NbZr3O8 (P-4m2, #115) ((001) plane strained biaxially by -2%) was studied in PBEsol, where its average volume per atom equals 10.6 Å^3/atom.
Within MEAM (force field), rock-salt NbC (Fm-3m) (at 4.5 GPa) is found to have an average volume per atom of 11.7 Å^3/atom. Experimentally, NbC (Fm-3m) at ambient pressure has a volume of 11.16 Å³/atom (diffraction).